{"compound": "orthorhombic Pt₂Ni₃AgAl₆", "space_group": "Amm2, no. 38", "method": "rev-vdW-DF2", "DOS near EF (about ±0.4 eV) [states/eV per atom]": 0.332}
{"compound": "monoclinic SrCaSnPbTe₄", "space_group": "P2/m, no. 10", "system": "uniaxial [010] strain of +3%", "method": "HSE06", "volume [Å³ per atom]": 34.9}
{"compound": "trigonal ordered In₂.₅Al₀.₅N₂Sb", "space_group": "P3m1, no. 156", "method": "WC", "DOS near EF (about ±0.4 eV) [states/eV per atom]": 0.248}
{"compound": "trigonal Cr₄Zn₂CP", "space_group": "P3̄m1, no. 164", "method": "PBEsol", "bulk modulus B0 [GPa]": 179}
{"compound": "rhombohedral ordered Hg₀.₅Zn₀.₅S₀.₇₅Te₀.₂₅", "space_group": "R3m, no. 160", "system": "biaxially strained by -0.5% in the (112̄0) plane", "method": "SOGGA", "strain energy per atom [meV per atom]": 0.292, "half-trace of the in-plane stress tensor (compression negative) [GPa]": -0.400}
{"compound": "NbMo2CrN4", "space_group": "P3m1", "system": "P3m1 order with 9% unlike pairs", "method": "BEEF-vdW", "computed bandgap energy [eV]": 0.00}
{"compound": "CePt", "space_group": "Pm-3m", "method": "rSCAN", "magnetic moment per atom [Bohr magnetons per atom]": 0.50}
{"compound": "hexagonal MoCu₅", "space_group": "P6̄2m, no. 189", "system": "in the unit cell of MoNi₅", "method": "PBEsol", "average nearest-neighbour interatomic distance [Å]": 2.480, "mean Cu-site bond distance (CN = 12) [Å]": 2.499}
{"compound": "tetragonal Sc₂Co₉Ga", "space_group": "P4/mmm, no. 123", "method": "HSE06", "remark": "doubtful: it includes the strain energy of another functional's geometry", "E_f [eV/atom]": -0.19}
{"compound": "tetragonal CaMoSe₄", "space_group": "I4₁/a, no. 88", "method": "PET-MAD-S 1.6 (machine-learned potential)", "volume [Å³ per atom]": 27.2}
{"compound": "TiSi2", "space_group": "P6422", "lab value": "TiSi2 (Fddd): formation enthalpy -170.9 kJ/mol (powder, high-temperature calorimetry)", "method": "r2SCAN", "E_f [eV/atom]": -0.50}
{"compound": "trigonal YLuAl₂O₆", "space_group": "P3̄m1, no. 164", "system": "uniaxial [11̄00] strain of +1%", "method": "HSE06", "computed bandgap energy [eV]": 5.28}
{"compound": "rhombohedral ordered Cd₀.₄Hg₀.₆S", "space_group": "R3m, no. 160", "method": "SOGGA", "volume [Å³ per atom]": 24.9}
{"compound": "monoclinic H₄MnO₂Cl₂", "space_group": "C2/m, no. 12", "system": "[001] axis strained by +3%, remaining dimensions unchanged", "method": "HSE06", "remark": "not the ground state", "computed bandgap energy [eV]": 5.04}
{"compound": "orthorhombic HgSnS", "space_group": "Cmcm, no. 63", "system": "2 GPa", "method": "r2SCAN+rVV10", "maximum distance from Hg to its first-shell neighbors [Å]": 2.908, "relative volume change [%]": -6.563}
{"compound": "Ta2FeZn", "space_group": "P4/mmm", "method": "r2SCAN", "computed bandgap energy [eV]": 0.00}
{"compound": "cubic Co₇Cu", "space_group": "Fm3̄m, no. 225", "method": "MACE-MPA-0 (machine-learned potential)", "remark": "without LO-TO splitting", "ω_max(Γ) [cm⁻¹]": 263}
{"compound": "hexagonal Li₂NbVTe₄", "space_group": "P6̄m2, no. 187", "method": "PET-OMat-S (machine-learned potential)", "bulk modulus B0 [GPa]": 43}
{"compound": "EuNiCu2", "space_group": "R3m", "method": "PET-OMat-S (machine-learned potential)", "single-crystal elastic constant C44 [GPa]": 16.57, "νH": 0.298, "polycrystalline longitudinal elastic wave velocity vl [km s⁻¹]": 3.670, "polycrystalline transverse sound velocity [km s⁻¹]": 1.969, "Debye temperature derived from elastic moduli [K]": 248.5}
{"compound": "hexagonal CsAs₄N₃O₆", "space_group": "P6/mmm, no. 191", "method": "PBEsol", "volume [Å³ per atom]": 17.6}
{"compound": "VMo5Sn2", "space_group": "P-4m2", "method": "r2SCAN+rVV10", "DOS near EF (about ±0.2 eV) [states/eV per atom]": 0.561}
{"compound": "Tl2SCl4Br2", "space_group": "I4/mmm", "method": "r2SCAN", "bulk modulus B0 [GPa]": 20}
{"compound": "cubic LuCu₆Se₈", "space_group": "Fm3̄m, no. 225", "method": "HSE06", "computed bandgap energy [eV]": 0.00}
{"compound": "orthorhombic ordered KLi₂Sb₀.₅As₀.₅", "space_group": "Pmm2, no. 25", "system": "biaxially strained by +1.5% in the (001) plane", "method": "PBEsol+D3(BJ)", "strain energy per atom [meV per atom]": 1.743, "half-trace of the in-plane stress tensor (compression negative) [GPa]": 0.851}
{"compound": "tetragonal ordered Sc₂BiSe₀.₅S₀.₅", "space_group": "I4̄m2, no. 119", "system": "in the unit cell of In₄Bi₂SeS", "method": "r2SCAN", "average nearest-neighbour interatomic distance [Å]": 2.831, "mean Sc-site bond distance (CN = 6) [Å]": 3.017}
{"compound": "rhombohedral Ga₇P₆Sb", "space_group": "R3m, no. 160", "system": "in the unit cell of In₇P₆Sb", "method": "r2SCAN", "average nearest-neighbour interatomic distance [Å]": 2.549, "mean Ga-site bond distance (CN = 4) [Å]": 2.599}
{"compound": "AgPd5Cd2", "space_group": "I4/mmm", "method": "LDA", "remark": "doubtful: it includes the strain energy of another functional's geometry", "E_f [eV/atom]": -0.21}
{"compound": "orthorhombic Ca₂AgSbS₄", "space_group": "Cmmm, no. 65", "method": "r2SCAN", "mass per unit volume [g/cm3]": 4.069, "average nearest-neighbour interatomic distance [Å]": 2.791}
{"compound": "PbMgYTaO6", "space_group": "F-43m", "method": "rMS-RPBEl", "E_f [eV/atom]": -2.33}
{"compound": "cubic KBiHfTiO₆", "space_group": "F4̄3m, no. 216", "method": "HSE06", "computed bandgap energy [eV]": 2.42}
{"compound": "MnTe2", "space_group": "Cmce", "system": "+1.6% biaxial strain in the (001) plane", "method": "v2-sregTM", "magnetic moment per atom [Bohr magnetons per atom]": 1.02}
{"compound": "sillenite Bi₁₂ZrO₂₀", "method": "r2SCAN", "mh* (harmonic average over directions) [mₑ]": 0.942}